InAlN2 (P3m1, trigonal), neutral point defect N_i, 36-site supercell by r²SCAN => net spin magnetic moment per cell 1 Bohr magnetons, largest single-site spin moment (m_max) 0.416 Bohr magnetons
PbSe (Cmcm), sheet, 2 layers by PBE0@PBE => calculated direct band gap 2.210 eV [measured: bulk PbSe (rocksalt, Fm-3m): smallest direct gap = 0.29 eV (300 K, direct)]
HfSnSe3Te (Cm, monoclinic) by LDA => mean density of states in a window of roughly ±0.2 eV centred on E_F 0.304 states/eV per atom
Te3Se (Im-3m) by PET-OMAD-S (machine-learned potential) => bulk modulus 55 GPa
GeSc2SeTe3 (Imm2), neutral Se vacancy, 35-atom cell by HSE06 => largest single-site spin moment (m_max) 0.223 Bohr magnetons
ThRu2 (I41/amd, tetragonal), +1% biaxial strain in the (001) plane by PBEsol => mean density of states in a window of roughly ±0.4 eV centred on E_F 1.108 states/eV per atom
HfZrO4 (HZO) (P-4m2, tetragonal), point defect Ta_Hf, substituted fraction x = 1/4 by mBJ => net spin magnetic moment per cell 1 Bohr magnetons, largest single-site spin moment (m_max) 0.779 Bohr magnetons
MgZnO2 (Cmmm, orthorhombic) by PBEsol => unit-cell edge length a 7.741 Å, length of lattice vector b 7.802 Å, c lattice constant 3.274 Å, mass density 4.088 g/cm3, ⟨d_NN⟩ 1.947 Å, mean separation ⟨d⟩ between magnesium and its 4 closest neighbors 1.972 Å
Ta2VC3 (P-3m1, trigonal), neutral vanadium antisite on the Ta site, 24-site supercell by LAK => mean density of states in a window of roughly ±0.4 eV centred on E_F 0.382 states/eV per atom
LaScSb(100) slab (I4/mmm, tetragonal), film thickness 9.0 Å by PBEsol => calculated energy band gap 0.00 eV
HgCd2STe2 (P3m1, trigonal), point defect Bi_Te (next to 1 Cd and 3 Hg), substituted fraction x = 1/8 by HSEsol (remark: doubtful) => net spin magnetic moment per cell 0.015 Bohr magnetons, largest single-site spin moment (m_max) 0.005 Bohr magnetons
Al2PSb(11-20) slab (P3m1, trigonal), film thickness 10.2 Å by PBEsol => calculated direct band gap 1.093 eV
Ga5P2As3 (Imm2) by GLLB-SC => harmonic mean of the directional hole effective masses 0.168 mₑ
GaAl2N3 (P63mc, hexagonal) by HSE06 => calculated widest DOS gap near the Fermi level E_F 4.359 eV, calculated energy separation between the highest filled and lowest empty states 4.359 eV [measured: GaAl2N3 (alloy, P63mc): band gap = 4.87 eV (film, optical transmittance and reflectance)]
orthorhombic palladium monosilicide(010) slab, film thickness 6.9 Å by r²SCAN => mean density of states in a window of roughly ±0.2 eV centred on E_F 0.391 states/eV per atom
In4AsP3 (P-43m, cubic), point defect Ge_P, substituted fraction x = 1/12 by r²SCAN => calculated widest DOS gap near the Fermi level E_F 0.595 eV, calculated energy separation between the highest filled and lowest empty states 0.000 eV